Simulation summary

tetragonal TlInSe2 (I4/mcm) by r²SCAN -> E_form -0.7 eV per atom
ScNi (Pm-3m) by r2SCAN+rVV10 -> E_form -0.5 eV per atom; vs measured: formation enthalpy -89.3 kJ/mol (give or take 0.024, by direct synthesis calorimetry)
mixed-valence perovskite CsAuBr3 by MS2 -> calculated E_g 0.7 eV; vs measured: optical gap 1.6 eV (distorted perovskite, optical reflectivity)
D022 TaPd3 by r2SCAN0 -> magnetic moment per atom 0.0 μ_B/atom
Na2ZnSn2S6 (Fdd2) by SCAN -> unit cell dimension a 13.049 angstrom, length of lattice vector b 23.655 angstrom, unit-cell parameter c 7.307 angstrom; vs measured: a = 12.951, b = 23.58, c = 7.285 Å (293 K, diffraction, on the paper's own axes)
C14 GdRu2 by r²SCAN -> magnetic moment per atom 2.1 μ_B/atom; vs measured: saturation moment per atom 2.12 μB (C14)
rock-salt RbI (Fm-3m) by MS2 -> volume per atom 50 Å3/atom; vs measured: volume 49.47 Å³/atom (diffraction)
V6O13 (C2/m) by r2SCAN+U -> spin magnetic moment μ_S on the vanadium atom 0.80 μB, spin magnetic moment μ_S on the oxygen atom 0.18 μB
A15 V3Sn (Pm-3n) by AM05 -> spin magnetic moment μ_S on the vanadium atom 0.00 μB
orthorhombic Sb2Se3 by B3LYP -> volume per atom 35 Å3/atom; vs measured: volume 27.09 Å³/atom (diffraction)
tetragonal KN3, based on the r2SCAN crystal structure by r2SCAN with independent particles and r2SCAN's gap, at long wavelengths -> n 1.79, birefringence 0.466; vs measured: size of the birefringence 0.14 (at 589 nm, approximate value)
BaGa4Se7 (Pc) by MS2 -> unit cell dimension a 7.676 angstrom, length of lattice vector b 6.567 angstrom, unit-cell parameter c 14.853 angstrom, beta 120.95 degrees; vs measured: a = 7.625, b = 6.511, c = 14.702 Å (X-ray diffraction, on the paper's own axes)